DFT results

DFT-PBEsol run on Y8C2BiPb3 (Amm2, No. 38) finished: B0 = 69 GPa
DFT-PBEsol run on MnAu2Ga (Fm-3m, No. 225) finished: largest local spin magnetic moment μ_spin = 3.733 μ_B
DFT-PBEsol run on L10 NiFe finished: mean atomic volume = 11 Å³/atom; vs lab value: volume = 11.49 Å³/atom (diffraction)
MACE-MPA-0 (machine-learned potential) run on VHg (R-3m, No. 166) (remark: not the ground state) finished: mean atomic volume = 18 Å³/atom
PET-MAD-S 1.6 (machine-learned potential) run on MgCu2-type ScNi2 finished: mean atomic volume = 13 Å³/atom; vs lab value: volume = 13.84 Å³/atom (diffraction)
PBEsol+DMFT run on Ni7Mg (Fm-3m, No. 225), +1% biaxial strain in the (001) plane finished: calculated energy band gap = 0.0 eV
DFT-r2SCAN run on Ga7As4Sb3 (R3) finished: formation energy from the elements = -0.3 eV atom⁻¹
DFT-r2SCAN run on Zr2SnP (P6_3/mmc, No. 194) finished: density of states N(E) averaged over approximately EF ± 0.2 eV = 0.672 states/eV per atom